Simulation summary

- InCr₄NiSe₈ [F-43m], [001] axis strained uniaxially by +0.75%: HSE06 (remark: doubtful) net magnetization 0.78 μB per atom
- Ba₃CdO₄ [Cmmm]: PBEsol mean atomic volume 18.9 Å3/atom
- TiNbNi₂Cu [Ama2]: r2SCAN+rVV10 theoretical electronic band gap 0.00 eV
- Sn₂BiAsSe₂S₃ [Cm]: SG4 reflectance at 589 nm 56.26 %, refractive index at 589 nm 3.727, refractive index at 193 nm 1.167, optical constant k at λ = 193 nm 1.738
- PdNi₅B₂ [Immm]: HISS average DOS within approximately ±0.2 eV of the Fermi level 0.276 states/eV per atom
- Ti₂W₇ [P-3m1], [1-100] axis strained uniaxially by +2.4%: MACE-MPA-0 (machine-learned potential) strain-induced change in total energy 8.191 meV/atom, applied uniaxial stress (σ > 0 for tension) 6.678 GPa
- Zr₂VSSe₅ [P3m1]: MS2 net magnetization 0.12 μB per atom
- Cr₅B₃ [I4/mcm], -0.75% (001) biaxial strain: PET-MAD-S 1.6 (machine-learned potential) mean atomic volume 8.9 Å3/atom; vs expt.: unstrained Cr5B3 (I4/mcm): volume 9.91 Å³/atom (diffraction)